Calculated properties

r2SCAN predicts that monoclinic HfPt₇Si₈ (Pm) has a mean bond length between the Hf site and its 10 nearest neighbours of 2.767 Å.
rSCAN predicts that PtVSi (P63/mmc) (+1.5% biaxial strain in the (0001) plane, other dimensions held) has a density of states within about 0.2 eV of the Fermi energy of 0.541 states/eV per atom, a spin polarization ratio near the Fermi energy of 39.03 % and a maximum local spin moment of 2.114 μ_B.
revPBE predicts that mu-Nb₇Co₆ has a density of states within about 0.4 eV of the Fermi energy of 1.059 states/eV per atom.
PET-OMAD-S (machine-learned potential) gives hexagonal SiGe (P6₃mc) (-4.5% biaxial strain in the (11-20) plane) a min. optical phonon freq. at Γ (imag. as negative) of 44.54 1/cm.
LDA gives α-quartz silicon(IV) oxide a calculated electronic band gap of 7.12 eV. In the lab, SiO2 (P3121) shows a band gap of 9.0 eV (quartz, approximate).
r2SCAN+rVV10 predicts that WReSTe3 (P3m1) has a calculated electronic band gap of 0.00 eV.
HSE06@PBE predicts that rhombohedral Mg₂SnGeO₆ (R3) (+1% biaxial strain in the (11-20) plane) has a calculated lowest direct band-gap energy E_dir of 3.768 eV.
SevenNet-l3i5 (machine-learned potential) predicts that tetragonal LaYGa₂O₆ (I4̄2m) (remark: without LO-TO splitting) has a top zone-centre optical mode of 693 1/cm.
PBE gives monoclinic magnesium metagermanate (MgGeO₃) (C2/m) a compression modulus of 115 GPa. Experimentally, MgGeO3 (ilmenite, R-3) has a bulk modulus of 187 GPa.
r2SCAN+rVV10 gives orthorhombic MnCoB₂ (Pmn2₁) a magnetic moment of 0.54 Bohr magnetons per atom. Experimentally, Co0.5Mn0.5B (alloy, Pnma) has a saturation moment per atom of 0.4245 μB (VSM).
LDA gives monoclinic niobium(IV) telluride (C2/m) (at 3 GPa) an electronic density of states at the Fermi level N(EF) of 0.407 states/eV per atom.
PBEsol gives CdSnO2 (P4mm) a calculated electronic band gap of 0.50 eV.
PBEsol predicts that cubic NaBaTiBiO₆ (F4̄3m) has a volume of 13.2 Å3/atom.
PBE+U gives orthorhombic BaNiV₂O₇ (Pmmn) a magnetic moment of 0.25 Bohr magnetons per atom.
PBE gives hexagonal Ti₄GeSi (P6̄m2) a volume of 15.5 Å3/atom.
rSCAN gives hexagonal Ta₄NbN₅ (P6̄m2) a volume of 10.8 Å3/atom.
r2SCAN gives tetragonal Pb₂HfTaO₆ (P4/mmm) (remark: doubtful: it includes the strain energy of another functional's geometry) a heat of formation of -2.56 eV atom⁻¹.
rVV10 gives InGa3Te4 (P3m1) (+1.5% uniaxial strain along [1-100], other dimensions held) a calculated electronic band gap of 0.00 eV.
PBEsol predicts that AgBiO2 (P4mm) (at 1.5 GPa) (remark: doubtful: the gap is so narrow that the bands may be crossed or inverted) has a calculated lowest direct band-gap energy E_dir of 0.594 eV.
r2SCAN predicts that monoclinic Mo₂SiGe₃ (Pm) (+1% biaxial strain in the (001) plane) has a calculated electronic band gap of 0.00 eV.
PBE gives tetragonal RbCuAlN₂ (P4̄m2) (+1% biaxial strain in the (001) plane) (remark: doubtful) a strain along the (001) plane normal of -0.410 %.
r2SCAN+rVV10 predicts that orthorhombic Ag₂GaAlS₄ (Ama2) has a direction-averaged hole mass mh (harmonic mean) of 0.602 m0 and a total energy with respect to the I4̄-ordered phase of 102.0 meV/atom.
PET-OMat-S (machine-learned potential) gives trigonal GeSi₅ (P3m1) a single-crystal elastic constant C44 of 51.87 GPa, a polycrystalline Poisson's ratio ν (Hill average) of 0.215, a calculated Vickers hardness (empirical relation) of 8.757 GPa, a longitudinal acoustic velocity (polycrystalline average) of 7.523 km s⁻¹, a transverse elastic wave velocity in the polycrystal of 4.532 km s⁻¹ and a θD from elastic constants of 541.8 K.
CHGNet 0.3.0 (machine-learned potential) gives cubic WMoO₆ (Fm3̄m) a volume of 14.3 Å3/atom.
r2SCAN+D3(BJ) predicts that WReS4 (P21/m) (at 3 GPa) has a volume of 17.3 Å3/atom.
LDA predicts that CsCl-type RuSi (Pm-3m) has a unit-cell edge length a of 2.899 Å, a ρ_calc of 8.801 g cm⁻³ and an average distance from each atom to its closest neighbor of 2.511 Å. In experiments on it, a = 2.9 Å (α, CsCl type) and the density is 8.5 g/cm³ (β, B2).
LDA gives tetragonal La₂ScTiO₆ (P4/mmm) a ρ_calc of 6.375 g cm⁻³, an average distance from each atom to its closest neighbor of 2.114 Å, a unit-cell edge length a of 3.930 Å, a c-axis lattice parameter of 7.870 Å and a mean bond length between the Ti site and its 6 nearest neighbours of 1.950 Å.
PBE predicts that rhombohedral Sn₂ZrTiO₆ (R3m) has an electron band mass of 1.41 m0.
PBE gives Ge3Si (R-3m) (+1.5% biaxial strain in the (0001) plane) (remark: without LO-TO splitting) a top zone-centre optical mode of 446 1/cm.
PBEsol gives orthorhombic BaPbSn₂O₆ (Amm2) (-3% biaxial strain in the (100) plane) an energy relative to the unstrained structure of 25.70 meV/atom and a mean in-plane stress (negative in compression) of -10.53 GPa.
PBEsol predicts that CaAl2Si2-type BaCd₂As₂ has a volume of 26.6 Å3/atom.
PBE+D3(BJ) predicts that BiNbSe4 (P2/m) (+1.5% biaxial strain in the (100) plane) has a d_max from Nb to its first coordination shell of 2.640 Å and a strain along the (100) plane normal of -1.062 %.